Task: estimate the HSE06@PBE result for a sheet of Sn2GeSe6 (P-31m) (2 layers).
Answer: calculated energy band gap 0.9 eV

Q: What does AM05 give for a Zn substitutional on Pd (9-fold site) in trigonal YPdAl (P31m, #157) (on 1 of 9 sublattice sites)?
A: The density of states N(E) averaged over approximately E_F ± 0.4 eV is 0.664 states/eV per atom.

Q: What does r²SCAN give for Hf substituting for Ti in TiTaAlC (P-3m1) (1 in 8)?
A: The length of lattice vector a is 3.081 Å, the c-axis length is 13.88 Å, the average bond length at the dopant site (3 nearest neighbors) is 2.204 Å and the volume change per atom is 1.153 %.

Task: estimate the LDA result for an atomically thin sheet of monoclinic ordered MoS0.5Se1.5 (C2/m, #12) (layer count 2).
Answer: energy of cleavage 0.3 J/m^2

Q: What does PBE+D3(BJ) give for monoclinic NbSnSeS3 (Pm, #6)?
A: The density of states N(E) averaged over approximately E_F ± 0.4 eV is 0.361 states/eV per atom and the ΔH_mix relative to NbSnS4 (P2/m) and NbSnSe4 (P2/m) is -1.294 meV atom⁻¹.

Task: estimate the LDA result for an atomically thin sheet of rhombohedral GeBiSbTe4 (R3m, #160) (thickness 1 layer) (remark: doubtful).
Answer: electron affinity 4.5 eV

Q: What does PBEsol give for the tetragonal TiTaRu2(110) surface (P4/mmm, #123) (film 4.3 angstroms in thickness)?
A: The density of states N(E) averaged over approximately E_F ± 0.2 eV is 0.809 states/eV per atom.

Task: estimate the PBE result for monoclinic InAl5 (P2/m, #10).
Answer: density of states N(E) averaged over approximately E_F ± 0.4 eV 0.383 states/eV per atom

Q: What does PBE give for a Co substitutional on Ru in tetragonal LaRu2Al2B (P4/mmm, #123) (on 1 of 8 sublattice sites)?
A: The length of lattice vector a is 4.191 Å, the c-axis length is 5.706 Å, the average bond length at the dopant site (2 nearest neighbors) is 2.046 Å and the volume change per atom is -1.137 %.

Task: estimate the PBE+D3(BJ) result for an atomically thin sheet of monoclinic InSbTe3 (C2/m, #12) (layer count 2).
Answer: E_vac − E_F 4.9 eV

Task: estimate the r2SCAN+D3(BJ) result for a neutral native Ta interstitial in hexagonal TaMoSe4 (P-6m2, #187) (24-atom host supercell).
Answer: density of states N(E) averaged over approximately E_F ± 0.4 eV 0.289 states/eV per atom

Task: estimate the LDA result for Hf3Zr2TiN6 (P2/m) (remark: doubtful: it includes the strain energy of another functional's geometry).
Answer: ΔH_mix relative to HfTiN2 (P2/m) and HfZrN2 (P2/m) 15.81 meV atom⁻¹

Task: estimate the PBEsol result for the beta1-NiZn(110) surface (film 9.4 angstroms in thickness).
Answer: γ_surf 1.9 J/m^2

Task: estimate the PET-OMat-S (machine-learned potential) result for In substituting for Zn (next to 1 Se and 3 Te) in Zn2SeTe (R3m) (1 in 14).
Answer: energy of substitution 0.9 eV

Q: What does HSE06@PBE give for the rhombohedral GaAlO3(11-20) surface (R3c, #161) (film 9.8 angstroms in thickness)?
A: The IP is 8.4 eV.

Q: What does MACE-MPA-0 (machine-learned potential) give for orthorhombic Pt3Ge2 (Cmcm, #63)?
A: The cell volume per atom is 16 Å^3/atom.
In the lab, Pt3Ge2 (Pnma) shows a volume of 15.83 Å³/atom (diffraction).